{"formula": "K2TeI4", "sg": "I4/mmm", "xc": "DFT (LDA)", "bulk modulus B [GPa]": 14}
{"formula": "NiCoRuW", "sg": "Pmmm", "xc": "DFT (PBEsol)", "bulk modulus B [GPa]": 301}
{"formula": "Y₂SrTe₄", "sg": "P2/m", "xc": "SevenNet-0 (machine-learned potential)", "bulk modulus B [GPa]": 28}
{"formula": "PtS₂O₈", "sg": "C2/m", "xc": "rVV10", "bulk modulus B [GPa]": 22}
{"formula": "CuHfY", "sg": "P4/nmm", "xc": "DFT (PBEsol)", "bulk modulus B [GPa]": 84}
{"formula": "HfGeO4", "sg": "Cmmm", "xc": "DFT (PBEsol)", "bulk modulus B [GPa]": 226, "measured": "HfGeO4 (I41/a): bulk modulus = 242 GPa (high-pressure angle-dispersive powder X-ray diffraction)"}
{"formula": "LiGeP", "sg": "R3m", "xc": "PET-OMAD-S (machine-learned potential)", "bulk modulus B [GPa]": 45}
{"formula": "Cs₂AgBiBr₆ (caesium silver bismuth bromide)", "sg": "Fm3̄m", "xc": "DFT (PBEsol)", "bulk modulus B [GPa]": 27, "measured": "bulk modulus = 27.3 GPa"}
{"formula": "In2B3P5", "sg": "Imm2", "xc": "DFT (PBEsol)", "bulk modulus B [GPa]": 98}
{"formula": "InB₃P₂As₂", "sg": "Amm2", "xc": "hybrid DFT (HSE06)", "bulk modulus B [GPa]": 111}
{"formula": "Rb₂CsP", "sg": "Fm3̄m", "xc": "SG4", "bulk modulus B [GPa]": 15}
{"formula": "GeTe₃", "sg": "P4/mmm", "xc": "PET-OMAD-S (machine-learned potential)", "bulk modulus B [GPa]": 52}
{"formula": "ordered ScClI₁.₅Br₀.₅", "sg": "P1", "xc": "rVV10", "bulk modulus B [GPa]": 14}
{"formula": "InAlBaSe₂Te₂", "sg": "Ama2", "xc": "DFT (PBEsol)", "bulk modulus B [GPa]": 24}
{"formula": "Y₅B", "sg": "R3̄m", "xc": "PET-OMat-S (machine-learned potential)", "bulk modulus B [GPa]": 33}
{"formula": "GaHf₂P", "sg": "Cmcm", "xc": "PET-OMat-S (machine-learned potential)", "bulk modulus B [GPa]": 130}
{"formula": "In2Si2Te3S3", "sg": "Cm", "xc": "rVV10", "bulk modulus B [GPa]": 30}
{"formula": "AuMg₂As", "sg": "Fm3̄m", "xc": "optB88-vdW", "bulk modulus B [GPa]": 71}
{"formula": "CdHgZnTe3", "sg": "P3m1", "xc": "Stillinger-Weber (force field)", "bulk modulus B [GPa]": 47}
{"formula": "SrRhO6I", "sg": "P312", "xc": "SevenNet-l3i5 (machine-learned potential)", "bulk modulus B [GPa]": 90}
{"formula": "GaZnPO", "sg": "Pca2₁", "xc": "DFT (PBEsol)", "bulk modulus B [GPa]": 100}
{"formula": "MgAgP", "sg": "P4/nmm", "xc": "DFT (PBEsol)", "bulk modulus B [GPa]": 88}
{"formula": "RhV₄", "sg": "I4/m", "xc": "DFT (PBEsol)", "bulk modulus B [GPa]": 226}
{"formula": "CuNiBaSi", "sg": "P6̄m2", "xc": "DFT (PBEsol)", "bulk modulus B [GPa]": 73}